Computed values

DFT-PBEsol run on NbMoN2 (space group P63/mmc) finished: energy of formation = -0.98 eV/atom
GW (G0W0 from HSE06) run on cubic perovskite YAlO₃ finished: median energy of the optical transitions = 11.45 eV
DFT-PBEsol run on Ag2 Al1 O4 Sc1 (space group P2/m), 1/1 SL finished: hole mass (harmonic mean over directions) = 0.851 m_e, shear modulus (Hill average) = 50.12 GPa, Young's modulus (Hill average) = 135.4 GPa, Poisson's ratio (Hill average) = 0.350, longitudinal speed of sound in a polycrystal = 6.035 km/s, transverse speed of sound in a polycrystal = 2.895 km/s
DFT (r2SCAN) run on Ga3 Ir1 Rh2 (space group P4/mmm) finished: energy of formation = -0.63 eV/atom
DFT-PBEsol run on Ca6 O1 Sn2 (space group P3̄m1) finished: bulk modulus = 41 GPa
rVV10 run on ZnCN2 (space group R-3m) finished: volume = 11.0 Å³/atom; vs experiment: ZnCN2 (I-42d): volume 13.16 Å³/atom (293 K, diffraction)
DFT-PBEsol run on Y2Ni2Cu2ZnCd (space group Pc), 2 + 2 superlattice finished: energy of formation = -0.25 eV/atom
WC run on L21 NbCo₂Al finished: energy of formation = -0.45 eV/atom
GLLB-SC run on HfSSe, sheet, two layers, turned 180°, Se over Hf finished: computed band gap = 1.62 eV
DFT-PBEsol run on Al2 Cu1 Ru1 (space group P4/mmm), 4/4 SL finished: volume = 13.1 Å³/atom
DFT-PBEsol run on ordered NaSrZn₀.₅Hg₀.₅Bi (space group P4̄m2), 1/1 SL finished: volume = 29.0 Å³/atom
PET-OMat-S (machine-learned potential) run on Ga1 Pd1 (space group Pm3̄m) finished: volume = 15.1 Å³/atom; vs experiment: Ga1 Pd1 (P213): volume 14.68 Å³/atom (295 K, diffraction)